| crystal | space group | lab value | functional | remark | result |
|---|---|---|---|---|---|
| tetragonal TbPO<sub>4</sub> | I4<sub>1</sub>/amd | a = 6.932, c = 6.061 Å (xenotime, single crystal, single-crystal X-ray diffraction) | PBE+D3 | - | unit cell dimension a 6.943 Å; c-axis length 6.066 Å |
| CsBi4Te6 | C2/m | a = 51.92, b = 4.402, c = 14.512 Å (single crystal, 293 K, single-crystal X-ray diffraction, on the paper's own axes) | B3LYP | it relaxed far from the starting structure | unit cell dimension a 54.090 Å; b-axis lattice constant 4.513 Å; c-axis length 15.242 Å; ∠(a, c) 97.08 ° |
| tetragonal BaCuTeF | P4/nmm | a = 4.43, c = 9.371 Å (cell quoted from ICSD entry 245624) | DFT (LDA) | - | unit cell dimension a 4.313 Å; c-axis length 9.111 Å |
| Pd2HfGa | Fm-3m | - | rVV10 | - | unit cell dimension a 6.470 Å |
| monoclinic CsBa<sub>2</sub>SnS<sub>4</sub>Cl | P2<sub>1</sub>/c | - | DFT (PBE) | - | unit cell dimension a 10.075 Å; c-axis length 12.780 Å; ∠(a, c) 91.16 ° |
| orthorhombic iridium sulfide (Ir<sub>2</sub>S<sub>3</sub>) | Pbcn | - | r²SCAN+rVV10 | - | unit cell dimension a 8.476 Å; b-axis lattice constant 6.011 Å; c-axis length 6.149 Å |
| orthorhombic Ba<sub>5</sub>In<sub>4</sub>Te<sub>4</sub>S<sub>7</sub> | Imm2 | a = 4.376, b = 39.11, c = 7.345 Å (293 K, diffraction, on the paper's own axes) | vdW-DF2 | - | unit cell dimension a 4.512 Å; b-axis lattice constant 40.631 Å; c-axis length 7.640 Å |
| tetragonal iron germanide (Fe<sub>2</sub>Ge<sub>3</sub>) | P-4c2 | a = 5.585, c = 8.94 Å | RPBE | - | unit cell dimension a 5.594 Å; c-axis length 9.077 Å |
| wolframite InTaO<sub>4</sub> | P2/c | a = 4.826, b = 5.775, c = 5.155 Å (wolframite, powder XRD, on the paper's own axes) | r²SCANh | - | unit cell dimension a 4.831 Å; b-axis lattice constant 5.782 Å; c-axis length 5.155 Å; ∠(a, c) 91.32 ° |
| orthorhombic lanthanum telluride (LaTe<sub>3</sub>) | Cmcm | a = 4.392, b = 26.245, c = 4.417 Å (powder XRD, on the paper's own axes) | DFT (r2SCAN) | - | unit cell dimension a 4.418 Å; b-axis lattice constant 27.303 Å; c-axis length 4.420 Å |
| tetragonal Na<sub>2</sub>Ti<sub>2</sub>Sb<sub>2</sub>O | I4/mmm | a = 4.153, c = 16.56 Å (diffraction) | optB88-vdW | - | unit cell dimension a 4.140 Å; c-axis length 16.599 Å |
| NaCl-type YbP | - | a = 5.542 Å (rock salt (NaCl type), single crystal, 300 K, X-ray diffraction) | DFT (r2SCAN) | - | unit cell dimension a 5.606 Å |